Simulation summary

Compound & Symmetry & Case & Theory & Average volume per atom [A^3/atom] & measured \\
\hline
cubic CaPoF6 & No. 225 & - & HSE06 & 21.3 & - \\
CsMn3CuAs3 & Pmm2 & - & r2SCAN & 22.8 & - \\
Mn5FeP3 & Ama2 & no spin & PBE & 11.0 & - \\
rhombohedral LiVF3 & No. 166 & - & r2SCAN & 9.5 & - \\
trigonal lithium nitridoborate (Li3BN2) & No. 164 & - & r2SCAN & 12.0 & Li3BN2 (P42/mnm): volume 9.45 Å³/atom (diffraction) \\
tetragonal sodium yttrium tetrafluoride (NaYF4) & No. 141 & - & PBE & 13.6 & - \\
monoclinic CuTi2O5 & No. 9 & - & r2SCAN+U & 10.2 & - \\
triclinic Si4H11O2(OH) & No. 1 & - & r2SCAN+rVV10 & 11.8 & - \\
monoclinic Hg3S2 & No. 12 & - & HSE06+D3 & 24.0 & - \\
monoclinic KScBr4 & No. 13 & - & r2SCAN & 34.9 & - \\
NiFeO(PO4) & C2/c & - & HSE06 & 10.9 & NiFeO(PO4) (Pnma): volume 10.75 Å³/atom (diffraction) \\
monoclinic Rb2Mn2Co2H13 & No. 8 & - & r2SCAN & 9.5 & - \\
triclinic Hg5Ga2Ge2Se11 & No. 1 & - & r2SCAN & 28.2 & - \\
Mg(OH)Cl & P21/m & - & r2SCAN+D3 & 13.8 & - \\
monoclinic Tl2Hg3Se3S & No. 9 & - & HSE06+D3 & 26.1 & - \\
CsF2 & Pa-3 & - & r2SCAN & 27.1 & - \\
CrSiB & Cmcm & no spin & r2SCAN & 9.4 & - \\
palmierite-type lead(II) orthovanadate & - & - & r2SCAN+U & 14.5 & volume 16.27 Å³/atom (diffraction) \\
cubic Ba2RuH6 & No. 225 & - & PBE & 14.5 & - \\
RbCrCl3 & P21/c & - & r2SCAN+rVV10 & 25.6 & - \\
orthorhombic W3BP2 & No. 43 & - & PBE & 13.5 & - \\
orthorhombic gallium antimonate (GaSbO4) & No. 30 & - & r2SCAN+rVV10 & 10.5 & - \\
orthorhombic La2O2Br & No. 63 & - & r2SCAN+rVV10 & 23.4 & - \\
orthorhombic lithium metaborate (LiBO2) & No. 36 & - & r2SCAN+rVV10 & 9.3 & LiBO2 (P21/c): volume 9.26 Å³/atom (diffraction) \\